| Compound | Symmetry | Theory | Result | expt. |
|---|---|---|---|---|
| Mo2 O8 Th1 | I4/m | r²SCAN | volume per atom 18.5 Å^3/atom | Mo2 O8 Th1 (Pbca): volume = 16.53 Å³/atom (diffraction) |
| Ba1 Lu2 Te4 | R-3m | r2SCAN+rVV10 | volume per atom 35.3 Å^3/atom | Ba1 Lu2 Te4 (Pnma): volume = 33.78 Å³/atom (293 K, diffraction) |
| Cr1 Nb5 O6 | P4/mmm | r²SCAN | modulus of rigidity 143 GPa; E 357 GPa | - |
| MgBe3Po2Te2 | P-4m2 | r2SCAN+rVV10 | density ρ 5.73 g cm⁻³; decomposition energy ΔE_d (compound minus competing phases) 47 meV/atom; cohesion energy 3.32 eV per atom | - |